Computed values

We ran r²SCAN on CsGdS4 (space group P4/nbm) and found that its largest atom-resolved magnetic moment is 7.00 μ_B, its volume magnetization μ0M is 0.00 T and its energy of the lowest non-ferromagnetic order relative to the ferromagnetic state is -4 meV per magnetic atom.

We ran r2SCAN+U on Cu3CdO4 (space group Pm-3n) and found that its largest atom-resolved magnetic moment is 0.60 μ_B, its volume magnetization μ0M is 0.00 T and its energy of the lowest non-ferromagnetic order relative to the ferromagnetic state is -70 meV per magnetic atom.

We ran r²SCAN on CuMn₂P₃O₁₂ (space group P1̄) and found that its largest atom-resolved magnetic moment is 3.20 μ_B, its volume magnetization μ0M is 0.00 T and its energy of the lowest non-ferromagnetic order relative to the ferromagnetic state is -10 meV per magnetic atom.

When Gd3AsO7 (space group Pnma) is calculated with r²SCAN (remark: the magnetic order is undecided), the largest atom-resolved magnetic moment is 6.86 μ_B, the volume magnetization μ0M is 0.00 T and the energy of the lowest non-ferromagnetic order relative to the ferromagnetic state is -3 meV per magnetic atom.

We ran r²SCAN on CrSc₃Mg₂S₈ (space group R3̄m) and found that its largest atom-resolved magnetic moment is 2.80 μ_B, its volume magnetization μ0M is 0.00 T and its energy of the lowest non-ferromagnetic order relative to the ferromagnetic state is -5 meV per magnetic atom.

When FeCaTeO₆ (space group C2) is calculated with r²SCAN, the largest atom-resolved magnetic moment is 3.12 μ_B, the volume magnetization μ0M is 0.00 T and the energy of the lowest non-ferromagnetic order relative to the ferromagnetic state is -7 meV per magnetic atom.

We ran r²SCAN on IrMoO6 (space group P21/c) and found that its largest atom-resolved magnetic moment is 0.56 μ_B, its volume magnetization μ0M is 0.00 T, its absolute value of the spin polarization at EF is 0.00 % and its energy of the lowest non-ferromagnetic order relative to the ferromagnetic state is -61 meV per magnetic atom.

We ran r²SCAN on Pd₁₂Mn₃Ta (space group I4/mmm) and found that its largest atom-resolved magnetic moment is 4.21 μ_B, its volume magnetization μ0M is 0.00 T, its absolute value of the spin polarization at EF is 0.00 % and its energy of the lowest non-ferromagnetic order relative to the ferromagnetic state is -29 meV per magnetic atom.

We ran r²SCAN on Zr₃La₂Si₄ (space group P2₁/c) (remark: the magnetic order is undecided) and found that its largest atom-resolved magnetic moment is 0.14 μ_B, its volume magnetization μ0M is 0.03 T and its absolute value of the spin polarization at EF is 14 %.

When Sc3MoN4 (space group P2/c) is calculated with HSE06, the largest atom-resolved magnetic moment is 1.16 μ_B and the volume magnetization μ0M is 0.00 T.

We ran r²SCAN on GaNi₅Fe₂ (space group Fmmm) and found that its largest atom-resolved magnetic moment is 3.03 μ_B, its volume magnetization μ0M is 1.09 T, its absolute value of the spin polarization at EF is 46 % and its energy of the lowest non-ferromagnetic order relative to the ferromagnetic state is 21 meV per magnetic atom.

We ran r2SCAN+U on VCe₃O₆ (space group R3̄) and found that its largest atom-resolved magnetic moment is 2.22 μ_B, its volume magnetization μ0M is 0.39 T, its absolute value of the spin polarization at EF is 100 % and its energy of the lowest non-ferromagnetic order relative to the ferromagnetic state is 8 meV per magnetic atom.

When Bi2FeO6 (space group P21/m) is calculated with r²SCAN, the largest atom-resolved magnetic moment is 1.25 μ_B, the volume magnetization μ0M is 0.00 T and the energy of the lowest non-ferromagnetic order relative to the ferromagnetic state is -8 meV per magnetic atom.

We ran r2SCAN+U on CrNa₃F₆ (space group P2₁/c) (remark: the magnetic order is undecided) and found that its largest atom-resolved magnetic moment is 2.41 μ_B, its volume magnetization μ0M is 0.29 T and its energy of the lowest non-ferromagnetic order relative to the ferromagnetic state is 0.0 meV per magnetic atom.

We ran r²SCAN on Mn₂HgTe₄ (space group Fd3̄m) and found that its largest atom-resolved magnetic moment is 4.13 μ_B, its volume magnetization μ0M is 0.45 T, its absolute value of the spin polarization at EF is 97 % and its energy of the lowest non-ferromagnetic order relative to the ferromagnetic state is 64 meV per magnetic atom.

When Tl₃Sr₅ (space group I4/mcm) is calculated with r²SCAN, the largest atom-resolved magnetic moment is 0.20 μ_B, the volume magnetization μ0M is 0.00 T, the absolute value of the spin polarization at EF is 0.00 % and the energy of the lowest non-ferromagnetic order relative to the ferromagnetic state is -16 meV per magnetic atom.

When 2H-AgNiO2 (space group P63/mmc) is calculated with r²SCAN, the largest atom-resolved magnetic moment is 0.98 μ_B, the volume magnetization μ0M is 0.26 T, the absolute value of the spin polarization at EF is 100 % and the energy of the lowest non-ferromagnetic order relative to the ferromagnetic state is 13 meV per magnetic atom. When AgNiO2 (2H hexagonal, charge-ordered sqrt3 x sqrt3 cell, P6322) is measured, the ordered moment is 1.522 μB (for Ni, 4 K, neutron powder diffraction).

When V₂CoNa₂O₇ (space group P4̄2₁m) is calculated with r2SCAN+U (remark: the magnetic order is undecided), the largest atom-resolved magnetic moment is 2.48 μ_B, the volume magnetization μ0M is 0.20 T and the energy of the lowest non-ferromagnetic order relative to the ferromagnetic state is 0.0 meV per magnetic atom.

When NpCd₃O₆ (space group R3̄) is calculated with r²SCAN (remark: the magnetic order is undecided), the largest atom-resolved magnetic moment is 1.04 μ_B, the volume magnetization μ0M is 0.00 T and the energy of the lowest non-ferromagnetic order relative to the ferromagnetic state is 0.0 meV per magnetic atom.

When Nb₂LaBaO₆ (space group Cmmm) is calculated with r²SCAN (remark: the magnetic order is undecided), the largest atom-resolved magnetic moment is 0.26 μ_B, the volume magnetization μ0M is 0.00 T, the absolute value of the spin polarization at EF is 0.00 % and the energy of the lowest non-ferromagnetic order relative to the ferromagnetic state is -2 meV per magnetic atom.

We ran r²SCAN on Mn4Nb2O9 (space group P-3c1) and found that its largest atom-resolved magnetic moment is 4.10 μ_B, its volume magnetization μ0M is 0.00 T and its energy of the lowest non-ferromagnetic order relative to the ferromagnetic state is -70 meV per magnetic atom. In the lab, Mn4Nb2O9 (P-3c1) shows an ordered moment of 5 μB (ordered corundum, for Mn).

We ran r²SCAN on Co₄ThLa (space group R3m) and found that its largest atom-resolved magnetic moment is 1.56 μ_B, its volume magnetization μ0M is 0.00 T and its absolute value of the spin polarization at EF is 0.00 %.

We ran r²SCAN on AlCoFe (space group P3m1) and found that its largest atom-resolved magnetic moment is 2.81 μ_B, its volume magnetization μ0M is 1.10 T, its absolute value of the spin polarization at EF is 38 % and its energy of the lowest non-ferromagnetic order relative to the ferromagnetic state is 11 meV per magnetic atom.

When V₅Mg₈O₁₆ (space group C2/m) is calculated with r²SCAN, the largest atom-resolved magnetic moment is 1.55 μ_B, the volume magnetization μ0M is 0.00 T and the energy of the lowest non-ferromagnetic order relative to the ferromagnetic state is -38 meV per magnetic atom.

We ran HSE06 on TaMnCu₆Se₈ (space group F4̄3m) and found that its largest atom-resolved magnetic moment is 3.47 μ_B, its volume magnetization μ0M is 0.00 T and its energy of the lowest non-ferromagnetic order relative to the ferromagnetic state is -39 meV per magnetic atom.

We ran r²SCAN on AlFe₄Ge (space group C2/m) and found that its largest atom-resolved magnetic moment is 2.62 μ_B, its volume magnetization μ0M is 1.57 T, its absolute value of the spin polarization at EF is 30 % and its energy of the lowest non-ferromagnetic order relative to the ferromagnetic state is 88 meV per magnetic atom.

We ran r²SCAN on BiZr₂Sc (space group Cmcm) and found that its largest atom-resolved magnetic moment is 0.46 μ_B, its volume magnetization μ0M is 0.00 T, its absolute value of the spin polarization at EF is 0.00 % and its energy of the lowest non-ferromagnetic order relative to the ferromagnetic state is -10.6 meV per magnetic atom.

When GaFeMnO₄ (space group Imma) is calculated with r2SCAN+U, the largest atom-resolved magnetic moment is 4.05 μ_B and the energy of the lowest non-ferromagnetic order relative to the ferromagnetic state is -249 meV per magnetic atom.

We ran r2SCAN+U on LaMnGaO5 (space group Pbam) and found that its largest atom-resolved magnetic moment is 2.62 μ_B, its volume magnetization μ0M is 0.00 T and its energy of the lowest non-ferromagnetic order relative to the ferromagnetic state is -5 meV per magnetic atom.

When RuNiDy₂O₆ double perovskite is calculated with r²SCAN (remark: 4f moments left out), the largest atom-resolved magnetic moment is 1.57 μ_B, the volume magnetization μ0M is 0.00 T and the energy of the lowest non-ferromagnetic order relative to the ferromagnetic state is -44 meV per magnetic atom.

We ran r²SCAN on MgTi3Co4 (space group Im-3m) and found that its largest atom-resolved magnetic moment is 1.17 μ_B, its volume magnetization μ0M is 0.22 T, its absolute value of the spin polarization at EF is 78 % and its energy of the lowest non-ferromagnetic order relative to the ferromagnetic state is 42 meV per magnetic atom.

When MnCo3 (space group Pmmn) is calculated with r²SCAN, the largest atom-resolved magnetic moment is 3.38 μ_B, the volume magnetization μ0M is 2.23 T, the absolute value of the spin polarization at EF is 69 % and the energy of the lowest non-ferromagnetic order relative to the ferromagnetic state is 56 meV per magnetic atom. Experiment gives Co0.75Mn0.25 (alloy, Fm-3m) an ordered moment of 0.6 μB (for Co, average moment) and a saturation moment per atom of 0.5 μB (magnetisation).